Computed values

Within r²SCAN, BeWO4 (P3121) is found to have a density of 4.88 g/cm³, an energy above competing phases of 41 meV/atom and a cohesive energy of 6.35 eV/atom.

MgAgAs-type HoAuSn was studied in HSE06 (remark: 4f levels left out), where its calculated band gap equals 0.2 eV.

Within GGA-PBE, PrPd3O4 (Pm-3n) is found to have a formation energy of -1.3 eV/atom.

CuAlSe₂ (Pna2₁) was studied in r²SCAN, where its volume equals 22 Å³/atom. As measured, CuAlSe2 (I-42d) has a volume of 21.54 Å³/atom (diffraction).